DFT results

Crystal & Symmetry & System & Functional & Result & lab value \\
\hline
LiThNSe & R-3m & applied [11-20]–[1-100] shear of +4.5% & DFT-r2SCAN & theoretical smallest valence-to-conduction band gap at the same k-point 2.308 eV & - \\
intermetallic VNi & P4/mmm & - & r2SCAN+SOC & mean density of states in a window of roughly ±0.2 eV centred on EF 0.862 states/eV per atom & - \\
cesium lead bromide CsPbBr₃ & Cmcm & +2.4% biaxial strain parallel to (010) & DFT-r2SCAN & average volume per atom 39.1 Å³/atom & unstrained CsPbBr3 (Pnma): volume = 39.66 Å³/atom (293 K, diffraction) \\
intermetallic TiNbRu₂ & P4/mmm & applied [100]–[001] shear of +3.6% & HSE12 & theoretical E_gap 0.00 eV & - \\